thallium bismuth telluride (space group R$\bar{3}$m)
functional: DFT (r2SCAN)
heat of formation: -0.36 eV/atom

Ni2NbSn (space group Fm-3m)
functional: LAK
a-axis lattice constant: 6.250 Å
measured: a = 6.156 Å (diffraction)

hcp zinc
functional: vdW-DF2
remark: it relaxed far from the starting structure
second-order elastic constant C$_{33}$: 20.3 GPa
second-order elastic constant C$_{44}$: 4.7 GPa
second-order elastic constant C$_{66}$: 31.4 GPa
measured: C33 63.5 GPa (hexagonal, single crystal, 298 K), C44 38.3 GPa (hcp, single crystal, 298 K), C66 67 GPa (hcp, single crystal, from (c11-c12)/2)

BaGd2ZnO5 (space group Pnma)
functional: DFT (PBE)
low-frequency dielectric constant: 27.0
measured: static permittivity 17.2 (ceramic, at 9.8 GHz)

xenotime holmium orthophosphate
functional: r2SCAN0
V/N: 11.6 Å³/atom
measured: volume 11.86 Å³/atom (diffraction)

α-cadmium sulphate (space group Pmn2$_1$)
functional: r2SCANh
computed band gap E$_g$: 5.04 eV

Cr5Ge3 (space group I4/mcm)
functional: DFT (PBEsol)
spin magnetic moment of Cr: 0.00 Bohr magnetons

paramelaconite (Cu$_4$O$_3$)
functional: DFT (PBE)
V/N: 12.4 Å³/atom
measured: volume 12.09 Å³/atom (diffraction)

yttrium orthovanadate (space group I4$_1$/amd)
functional: DFT (r2SCAN)
remark: of the electrons alone, at long wavelengths
real part of the refractive index: 1.99
double refraction: 0.189
measured: refractive index 2.1 (tetragonal, single crystal, average index), size of the birefringence 0.2268 (single crystal, at 589 nm, positive uniaxial)

hcp cobalt (space group P6$_3$/mmc)
functional: LAK
magnetic moment per atom: 1.84 μB/atom
measured: saturation moment per atom 1.7 μB (hcp)

fluorite cadmium(II) fluoride (space group Fm$\bar{3}$m)
functional: r2SCAN+rVV10
second-order elastic constant C$_{33}$: 196 GPa
second-order elastic constant C$_{44}$: 25.4 GPa
second-order elastic constant C$_{66}$: 25.4 GPa
measured: C44 21.8 GPa

CsInTe$_2$ (space group C2/c)
functional: r2SCAN+rVV10
cohesive energy per atom: 3.02 eV/atom

tetragonal lanthanum oxychloride
functional: DFT (r2SCAN)
computed band gap E$_g$: 4.56 eV

Na2Ti3O7 (space group P21/m), on the r2SCAN structure
functional: r2SCAN with independent particles and HSE06's gap, where absorption reaches 1 per μm
computed optical band gap: 4.85 eV
measured: optical gap 3.7 eV (pristine, undoped, UV-vis diffuse reflectance)

BIBO (BiBO)
functional: DFT (LDA)
bulk modulus: 48 GPa
measured: bulk modulus 38 GPa (high-pressure powder XRD)

caesium sulfate (space group Pnma)
functional: vdW-DF-cx
V/N: 19.9 Å³/atom
measured: volume 20.00 Å³/atom (diffraction)

spinel tin(IV) nitride
functional: BLYP
heat of formation: 0.47 eV/atom

diplatinum silicide (space group I4/mmm)
functional: r2SCAN+D4
a-axis lattice constant: 3.937 Å
c lattice constant: 5.930 Å
measured: a = 3.948, c = 5.963 Å (diffraction)

hexagonal titanium diboride
functional: PBE0
a-axis lattice constant: 3.012 Å
c lattice constant: 3.200 Å
measured: a = 3.03 Å (hexagonal)

filled skutterudite LaRu$_4$Sb$_{12}$
functional: MS2
a-axis lattice constant: 9.295 Å
measured: a = 9.273 Å

Ca$_3$Al$_2$Si$_3$O$_{12}$ (space group Ia$\bar{3}$d)
functional: DFT (LDA)
second-order elastic constant C$_{33}$: 333 GPa
second-order elastic constant C$_{44}$: 103 GPa
second-order elastic constant C$_{66}$: 103 GPa
measured: C44 104.6 GPa (grossular, garnet, single crystal, 298 K, 99 mol% grossular)

rock-salt sodium iodide
functional: DFT (r2SCAN)
heat of formation: -1.49 eV/atom
measured: formation enthalpy -288 kJ/mol (298 K)

DyFeO$_3$ orthoferrite
functional: BLYP
a-axis lattice constant: 5.713 Å
b: 7.733 Å
c lattice constant: 5.344 Å
measured: a = 5.304, b = 5.598, c = 7.624 Å (orthorhombic perovskite, powder, 300 K, Pbnm setting, x-ray diffraction, on the paper's own axes)

half-Heusler GdPdBi
functional: DFT (r2SCAN)
spin magnetic moment of Gd: 7.07 Bohr magnetons

lutetium monosilicide (space group Cmcm)
functional: SCAN
heat of formation: -0.82 eV/atom

cerium tritelluride (space group Cmcm)
functional: DFT (r2SCAN)
spin magnetic moment of Ce: 0.96 Bohr magnetons

CaZn2 (space group Imma)
functional: optB88-vdW
shear modulus (isotropic average): 23.0 GPa
isotropic Young's modulus: 59.2 GPa
Poisson's ratio (polycrystalline average): 0.287
second-order elastic constant C$_{11}$: 102 GPa
second-order elastic constant C$_{12}$: 17.5 GPa
second-order elastic constant C$_{13}$: 37.1 GPa

fluorite urania
functional: r2SCAN0
computed band gap E$_g$: 3.75 eV
measured: band gap 2.1 eV

monoclinic WO3 (space group P21/c), on the r2SCAN structure
functional: G0W0 from r2SCAN
computed band gap E$_g$: 3.20 eV
measured: band gap 2.8 eV (monoclinic)

Na2Te (space group Fm-3m)
functional: rev-vdW-DF2
heat of formation: -0.94 eV/atom
measured: formation enthalpy -84 kcal/mol (298 K)

chalcopyrite manganese germanium diarsenide
functional: MS2
V/N: 22.9 Å³/atom

Ba$_2$SmInSe$_5$ (space group Cmc2$_1$)
functional: r2SCAN0
remark: 4f levels left out
computed minimum direct energy gap: 2.98 eV